RbCsI2O6 [No. 6] was studied in HSE06, where its calculated smallest valence-to-conduction band gap at the same k-point equals 4.317 eV.

ScCo2Ag [No. 123] was studied in r2SCAN, where its electronic density of states near the Fermi level (within about 0.4 eV) equals 0.588 states/eV per atom, its near-EF spin polarization equals -47.06 %, its Γ-point frequency of the computational cell's topmost phonon branch equals 285.4 cm⁻¹ and its largest atomic spin magnetic moment equals 1.474 μB.

Within HSE12+SOC, PtTe2 [P-3m1] (-1% uniaxial strain along [11-20]) is found to have a V/N of 25.9 Å³/atom. When unstrained PtTe2 (P-3m1) is measured, the volume is 24.43 Å³/atom (diffraction).

Within PBEsol, ScRu2RhB2 [No. 65] is found to have a bulk modulus B of 247 GPa.